According to EAM (force field), purple plague (AuAl2) (Fm-3m) (-1.5% uniaxial strain along [001]) has a mean atomic volume of 19.9 Å³/atom. As measured, unstrained AuAl2 (Fm-3m) has a volume of 18.00 Å³/atom (diffraction).
According to PBEsol, AlGa3N2P2 (P3m1) has a mean atomic volume of 15.5 Å³/atom.
At the LDA level, Rb<sub>2</sub>VNbO<sub>6</sub> (Fm-3m, No. 225) shows a mean atomic volume of 11.9 Å³/atom.
According to PET-MAD-S 1.6+D3(BJ) (machine-learned potential), ordered MoS<sub>1.5</sub>Se<sub>0.5</sub> (P-6m2, No. 187) (P-6m2 ordered phase, 20% dissimilar pairs) has a mean atomic volume of 18.5 Å³/atom.
At the PBE level, A15 Nb<sub>3</sub>Ga shows a mean atomic volume of 17.4 Å³/atom. In the lab, it shows a volume of 17.21 Å³/atom (diffraction).
At the SevenNet-0 (machine-learned potential) level, SrIn<sub>4</sub> (I4/mmm, No. 139) shows a mean atomic volume of 30.2 Å³/atom.
At the PET-OMat-S (machine-learned potential) level, Sr<sub>2</sub>NiCoO<sub>6</sub> (P4/mmm, No. 123) ((100) biaxial strain, ε = -3.6%) shows a mean atomic volume of 11.2 Å³/atom.
According to PBE+U, EuYPt (Pnma, No. 62) has a mean atomic volume of 27.8 Å³/atom.
At the PBEsol level, CaZnPt2F12 (P-1) shows a mean atomic volume of 13.0 Å³/atom.
According to PBEsol, In<sub>2</sub>Sb<sub>2</sub>AlP<sub>5</sub> (Cm, No. 8) has a mean atomic volume of 24.6 Å³/atom.
At the CHGNet 0.3.0 (machine-learned potential) level, 2H-LiNbS2 (P63/mmc) (-1.2% uniaxial strain along [11-20]) shows a mean atomic volume of 15.8 Å³/atom. Measurements on unstrained LiNbS2 (P63/mmc) find a volume of 15.49 Å³/atom (diffraction).
At the SevenNet-l3i5 (machine-learned potential) level, ordered Hf<sub>0.75</sub>Ti<sub>0.25</sub>O<sub>2</sub> (P-43m, No. 215) shows a mean atomic volume of 10.9 Å³/atom.
At the PBEsol level, B4 zinc(II) oxide shows a mean atomic volume of 11.8 Å³/atom. Experimentally, it has a volume of 11.90 Å³/atom (293 K, diffraction).
According to AM05, cubic BZO (Pm-3m, No. 221) ((110) biaxial strain, ε = -1%) has a mean atomic volume of 14.6 Å³/atom. Experimentally, unstrained BaZrO3 (Pm-3m) has a volume of 14.73 Å³/atom (diffraction).
At the SCAN level, YPd<sub>2</sub>Si<sub>2</sub> (I4/mmm, No. 139) shows a mean atomic volume of 16.7 Å³/atom.
At the MACE-MPA-0 (machine-learned potential) level, ellisite (Tl<sub>3</sub>AsS<sub>3</sub>) shows a mean atomic volume of 28.7 Å³/atom. In the lab, it shows a volume of 26.41 Å³/atom (diffraction).
At the PBEsol level, rhombohedral aluminium carbide shows a mean atomic volume of 11.5 Å³/atom. In the lab, it shows a volume of 11.42 Å³/atom (diffraction).
At the CHGNet 0.3.0 (machine-learned potential) level, ordered Hf<sub>0.25</sub>Ti<sub>0.75</sub>O<sub>2</sub> (Cmmm, No. 65) ((010) biaxial strain, ε = +0.75%) shows a mean atomic volume of 11.3 Å³/atom.
According to PBE, HfZrNb<sub>2</sub>O<sub>8</sub> (P2/m, No. 10) (under uniaxial strain of -1.6% in the [001] direction) has a mean atomic volume of 10.7 Å³/atom.
At the PBEsol level, CaAl<sub>2</sub>ZrO<sub>6</sub> (I-42m, No. 121) (at a pressure of 5 GPa) shows a mean atomic volume of 9.5 Å³/atom.
According to PBEsol, Mn5FeGe2 (Amm2) has a mean atomic volume of 11.5 Å³/atom.
At the PBE+U level, Li2FeGe2O6 (Fdd2) shows a mean atomic volume of 12.9 Å³/atom.
According to PBEsol, ordered CdS<sub>0.5</sub>Se<sub>0.5</sub> (P4/mmm, No. 123) ((001) biaxial strain, ε = -1%) has a mean atomic volume of 20.8 Å³/atom.
According to PBE, monoclinic Nb<sub>6</sub>C<sub>5</sub> has a mean atomic volume of 12.2 Å³/atom. Measurements on it find a volume of 12.00 Å³/atom (diffraction).